[hybrid DFT (HSE06)] OsO3F2 (Ima2): calculated smallest direct gap = 3.75 eV
[hybrid DFT (HSE06)] Ba2MgF6 (Fm-3m): calculated smallest direct gap = 8.72 eV
[r²SCAN+U] Sr6Ni2O9 (I4/m): calculated smallest direct gap = 2.01 eV
[HSEsol] LiMoO2 (P-1): calculated smallest direct gap = 1.96 eV, mass per unit volume = 6.30 g/cm3
[DFT (r2SCAN)] Rb3W2Br9 (R3m): calculated smallest direct gap = 1.84 eV
[DFT (r2SCAN)] Tl4Cd3F12 (R-3m): calculated smallest direct gap = 3.28 eV
[hybrid DFT (HSE06)] 1T-SnSe2 (P-3m1): calculated smallest direct gap = 1.85 eV; vs measured: smallest direct gap 1.62 eV (optical measurement)
[hybrid DFT (HSE06)] FeTa2S6 (Cm): calculated smallest direct gap = 2.09 eV